With SevenNet-0+D3(BJ) (machine-learned potential), we obtain for Li₃PSe₂S₂ (Fmm2) an atomic volume of 20.2 Å³ per atom.
Calculations on V3Bi2 (R-3m) with PBEsol yield an atomic volume of 18.5 Å³ per atom.
Calculations on D019 Mg₀.₇₅Cd₀.₂₅ with PET-OMAD-S (machine-learned potential) yield an atomic volume of 21.2 Å³ per atom.
With PET-MAD-S 1.6 (machine-learned potential), we obtain for NiO2 (I4/m) an atomic volume of 10.3 Å³ per atom.
Calculations on B3N2As (C2/m) with PBE yield an atomic volume of 10.2 Å³ per atom.
With PET-OMAD-S (machine-learned potential), we obtain for BeGeAs₂ (R3m) an atomic volume of 19.6 Å³ per atom.
Calculations on Ga₆As₃PSb₂ (P1) with PBEsol yield an atomic volume of 24.0 Å³ per atom.
Calculations on B2S2Te (P-3m1) with PBE+D3(BJ) yield an atomic volume of 15.9 Å³ per atom.
Calculations on BiSb3S6 (Cm) with r²SCAN+D3(BJ) yield an atomic volume of 25.6 Å³ per atom.
Calculations on silver bismuth sulfide (R3̄m) with PET-OMat-S+D3(BJ) (machine-learned potential) yield an atomic volume of 28.0 Å³ per atom. As measured, AgBiS2 (P-3m1) has a volume of 22.79 Å³/atom (diffraction).
With r2SCAN, we obtain for stishovite (silica) an atomic volume of 7.8 Å³ per atom. When it is measured, the volume is 7.75 Å³/atom (diffraction).
Calculations on ordered GaTe₀.₅Se₀.₅ (P3̄m1) with PET-OMat-S+D3(BJ) (machine-learned potential) yield an atomic volume of 27.3 Å³ per atom.
Calculations on hafnium germanate (Cmmm) with PBEsol yield an atomic volume of 11.1 Å³ per atom. In the lab, HfGeO4 (I41/a) shows a volume of 10.34 Å³/atom (diffraction).
Calculations on BeZnO₂ (Pmn2₁) with MACE-MPA-0 (machine-learned potential) yield an atomic volume of 9.4 Å³ per atom.
With optB88-vdW, we obtain for NbW3Se2S2Te4 (Pm) an atomic volume of 23.9 Å³ per atom.
With optB88-vdW, we obtain for NiSBr (Pmmn) an atomic volume of 20.3 Å³ per atom.
With PBE+D3(BJ), we obtain for Se (P3121) an atomic volume of 24.4 Å³ per atom. When Se (P3121) is measured, the volume is 27.10 Å³/atom (diffraction).
Calculations on Ge₅C₃ (P4̄3m) with PBEsol yield an atomic volume of 14.4 Å³ per atom.
Calculations on PdNiSi₂ (Pmc2₁) with PBE yield an atomic volume of 13.6 Å³ per atom.
Calculations on Pb4SiGe7 (P3m1) with PBE yield an atomic volume of 29.6 Å³ per atom.
With PBEsol, we obtain for ScInGaAlS₆ (Cm) an atomic volume of 21.3 Å³ per atom.
With SevenNet-l3i5 (machine-learned potential), we obtain for BaSrCuO₃ (Pmmn) an atomic volume of 16.3 Å³ per atom.
With PET-OMAD-S (machine-learned potential), we obtain for CaLaCu₄Ge₄ (C2/m) an atomic volume of 17.3 Å³ per atom.
With PBE, we obtain for galena (PbS) (Fm-3m) an atomic volume of 27.0 Å³ per atom. Measurements on PbS (Fm-3m) find a volume of 25.98 Å³/atom (200 K, diffraction).